Within DFT (LDA), NbCoNiCu (Pmmm, #47) is found to have a volume of 12 Å³/atom.

Within EAM (force field), NiCu3Al3 (R3m, #160) (remark: doubtful: it relaxed to a cell whose proportions differ from the given one's by over 8%) is found to have a shear modulus (Hill average) of 24.82 GPa, a Young's modulus (Hill average) of 67.77 GPa, an elastic constant C11 of 124.4 GPa, an elastic constant C12 of 64.12 GPa, an elastic constant C13 of 58.00 GPa and an elastic constant C33 of 147.4 GPa.

Within mBEEF, AlCuS2 (R-3m, #166) (remark: doubtful: it includes the strain energy of another functional's geometry) is found to have a formation energy of -0.8 eV/atom.

Y2Pt6Al (C2/m, #12) (-0.75% biaxial strain in the (001) plane) was studied in DFT-PBEsol, where its volume equals 17 Å³/atom.

La2YScO6 (P-6m2, #187) was studied in PBEsol+SOC, where its calculated smallest direct gap equals 1.591 eV.

Zn3HfRh8 (P3m1, #156) was studied in DFT (r2SCAN), where its density of states within about 0.4 eV of the Fermi level equals 0.661 states/eV per atom.

Within DFT-PBEsol, AgCo4 (I4/m, #87) (+1.5% biaxial strain in the (001) plane) is found to have a density of states within about 0.2 eV of the Fermi level of 0.985 states/eV per atom, a spin polarisation near the Fermi level of -68.75 %, a largest spin moment on one atom of 1.651 μB, a magnetocrystalline anisotropy (positive for an easy axis) of 0.031 meV/atom, a magnetocrystalline anisotropy per volume (positive for an easy axis) of 0.425 MJ/m³ and an orbital moment of the most magnetic element of 0.083 μB.

Within SG4, Ta3Co5 (Cmmm, #65) is found to have a density of states within about 0.2 eV of the Fermi level of 0.932 states/eV per atom.

Sr2AsI (R-3m) was studied in RPA@r²SCAN, where its formation energy equals -1.7 eV/atom.

Mg3Zn3S2Se4 (P3m1, #156) (at 1 GPa) was studied in DFT (r2SCAN), where its volume equals 23 Å³/atom.

Within r²SCAN+D3(BJ), LiScTe2 (Pnnm, #58) is found to have a volume of 25 Å³/atom.

Within PET-OMat-S (machine-learned potential), V2CrCu (P4/mmm, #123) is found to have a shear modulus (Hill average) of 68.24 GPa, a Young's modulus (Hill average) of 182.9 GPa, an elastic constant C11 of 300.1 GPa, an elastic constant C12 of 100.7 GPa, an elastic constant C13 of 167.5 GPa and an elastic constant C33 of 244.7 GPa.

Within hybrid DFT (HSE06), Pb3Ge5Se2Te6 (Cm, #8) (-1% uniaxial strain along [100]) is found to have a calculated band gap of 0.8 eV.

Within DFT-PBEsol, Ba2BiPbS6 (P4/mmm) is found to have a density of states within about 0.2 eV of the Fermi level of 0.456 states/eV per atom.

Within DFT (r2SCAN), Ba2Au3In4Ga (P-4m2, #115) (-0.5% biaxial strain in the (100) plane) is found to have a density of states within about 0.2 eV of the Fermi level of 0.508 states/eV per atom and a mean in-plane stress, positive in tension of -0.495 GPa.

Measurements on Bi2Te3 (R-3m) find a shear modulus of 18 GPa (polycrystal, 300 K, resonant ultrasound) and a Young's modulus of 32 GPa. Within r²SCAN+D3(BJ), Bi2Te3 (C2/m, #12) is found to have a shear modulus (Hill average) of 13.66 GPa, a Young's modulus (Hill average) of 35.13 GPa and a Poisson's ratio (Hill average) of 0.286.